Simulation summary

With HSE06, we obtain for AsAuBaSr (space group #216) a theoretical E$_{gap}$ of 0.88 eV.
With PBEsol, we obtain for Co$_2$Sb$_2$TaV (space group #115) a formation enthalpy of -0.22 eV/atom.
Calculations on CdHfSc$_4$ (space group #123) with WC yield a volume per atom of 22.3 A^3/atom.
With PBEsol, we obtain for Hf4Zr (space group I4/m) (on the lattice of Sc4Zr) a theoretical E$_{gap}$ of 0.00 eV.
Calculations on AuCdCsSe$_2$ (space group #67) with MS2 yield a theoretical E$_g$ (direct) of 2.351 eV.
Calculations on HfPt$_2$V (space group #74) with r²SCAN yield a V–neighbour distance averaged over the 10 closest atoms of 2.820 Å.
With HSE06, we obtain for InBiO4 (space group P2/c) a volume per atom of 12.9 A^3/atom.
With PET-OMAD-S (machine-learned potential), we obtain for Ge$_3$PbSi$_2$ (space group #156) (remark: without LO-TO splitting) a highest-frequency Γ mode without LO–TO splitting of 368 cm⁻¹.
With HSE06, we obtain for Ba3MoO6 (space group C2/m) (+2% biaxial strain in the (010) plane) a theoretical E$_g$ (direct) of 3.628 eV.
With PET-OMat-S+D3(BJ) (machine-learned potential), we obtain for Cu$_4$LiNa$_3$S$_4$ (space group #12) a volume per atom of 16.0 A^3/atom.
Calculations on As$_3$Ga$_3$In$_2$Sb$_2$ (space group #44) with MACE-MPA-0 (machine-learned potential) (remark: without LO-TO splitting) yield a highest-frequency Γ mode without LO–TO splitting of 223 cm⁻¹.
Calculations on MgS$_2$Te$_2$Zn$_3$ (space group #160) with PET-OMAD-S (machine-learned potential) yield a volume per atom of 24.4 A^3/atom.
Calculations on Se$_5$SnZn$_4$ (space group #139) with r2SCAN+SOC yield a volume per atom of 20.5 A^3/atom.
With PET-MAD-S 1.6 (machine-learned potential), we obtain for CuScSi (space group #194) (ε$_{biax}$ = -0.8% in the (0001) plane) a lowest zone-center optical phonon frequency (negative if imaginary) of -112.1 cm⁻¹.
Calculations on AgAsLi$_2$S$_4$ (space group #121) with MS2 (remark: doubtful: it includes the strain energy of another functional's geometry) yield a formation enthalpy of -0.64 eV/atom.
Calculations on AlMo$_2$Sb$_3$ (space group #115) with rSCAN yield a density of states within about 0.2 eV of the Fermi energy of 0.366 states/eV per atom, a DOS spin polarization near E$_F$ of 45.25 % and a maximum site-projected spin moment of 0.774 μB.
Calculations on GeSn$_4$Te$_5$ (space group #79) (+2.25% [100]/[001] shear strain) with HISS yield a theoretical E$_{gap}$ of 0.54 eV.
With PBEsol, we obtain for Mo$_2$SSe$_2$Te (space group #160) (ε$_{biax}$ = -1.2% in the (0001) plane) a theoretical E$_g$ (direct) of 0.858 eV.
With r2SCAN0, we obtain for B$_2$NP (space group #26) (ε$_{biax}$ = +3.6% in the (001) plane) a theoretical E$_g$ (direct) of 2.611 eV.
With PBEsol, we obtain for K$_2$Li$_2$Te$_4$Ti (space group #21) an incompressibility of 15 GPa.
When unstrained C (Fd-3m) is measured, the volume is 5.67 Å³/atom (323 K, diffraction). With LDA, we obtain for C (space group #227) (-1.2% uniaxial strain parallel to [111]) a volume per atom of 5.5 A^3/atom.
Calculations on Ti4TaV3Mn2 (space group Amm2) (+3% uniaxial strain along [100]) with r²SCAN (remark: without LO-TO splitting) yield a highest-frequency Γ mode without LO–TO splitting of 317 cm⁻¹.
With HSE06, we obtain for Au$_4$FeSc (space group #123) a volume per atom of 17.3 A^3/atom.
Calculations on Ba$_2$GaO$_6$Ta (space group #225) with r2SCAN+rVV10 (remark: doubtful) yield a hole conductivity effective mass (directional harmonic mean) of 1.295 m₀.
Calculations on PtSn$_8$Zn$_3$ (space group #221) with PBEsol yield a volume per atom of 23.8 A^3/atom.
Experiment gives HfO3Sr (monoclinic) a formation enthalpy of -1783.6 kJ/mol, or -3.6972 eV/atom (298 K). With SevenNet-0+D3(BJ) (machine-learned potential), we obtain for HfO$_3$Sr (space group #12) a formation enthalpy of -3.41 eV/atom.
With PBEsol, we obtain for AgIn2PS2 (space group I-4m2) a formation enthalpy of -0.35 eV/atom.
With r2SCAN+rVV10, we obtain for GeS$_5$Sr$_4$ (space group #79) (P = 1 GPa) a theoretical E$_{gap}$ of 2.60 eV.
In the lab, O2Zr (monoclinic, P21/c) shows a highest zone-centre phonon of 753 cm⁻¹ (powder, Raman spectroscopy). With r²SCAN, we obtain for polar orthorhombic O$_2$Zr (remark: without LO-TO splitting) a highest-frequency Γ mode without LO–TO splitting of 724 cm⁻¹.
With LDA (VWN), we obtain for BaLaPt$_4$ (space group #216) (with the lattice vectors of CaLaPt$_4$) a density of states within about 0.2 eV of the Fermi energy of 0.640 states/eV per atom.
With PBEsol, we obtain for Ca$_2$O$_3$Sr (space group #164) an incompressibility of 107 GPa.
In the lab, unstrained AuNb3 (Pm-3n) shows a volume of 17.73 Å³/atom (diffraction). With OFR2, we obtain for A15 AuNb$_3$ (ε$_{biax}$ = +3% in the (111) plane) a volume per atom of 17.8 A^3/atom.